SrCuSeF [P4/nmm], +2% uniaxial strain along [110] by AM05 => calculated band gap 1.26 eV [experimental value: SrCuSeF (P4/nmm): band gap = 2.8 eV (film, UV-vis-NIR optical transmission)]
Hf2ZrVN4 [Pmm2] by HSE => calculated band gap 0.00 eV
monoclinic RbLiCd$_{3}$O$_{4}$ [Cm, monoclinic] by mBJ => calculated band gap 2.36 eV
c-boron nitride, applied [110]–[001] shear of +2.25% by DD-r²SCANH => calculated band gap 6.64 eV [experimental value: unstrained BN (cubic, F-43m): band gap = 6.2 eV (indirect)]